Computed values

LaScGe (I4/mmm, no. 139), non-spin-polarized
functional: r2SCAN meta-GGA
rigidity modulus: 27.7 GPa
tensile modulus: 72.4 GPa

Pt₂Te₃ (R-3m, no. 166)
functional: optB86b-vdW
mean atomic volume: 24.1 A^3/atom
experiment: volume = 23.54 Å³/atom (diffraction)

Sc₄SiN₃ (C2/m, no. 12)
functional: HSE06 hybrid DFT
mean atomic volume: 13.2 A^3/atom

ZnIn₂SnP₄ (I-42m, no. 121)
functional: DD-RSH-CAM with spin-orbit coupling
calculated electronic band gap: 1.54 eV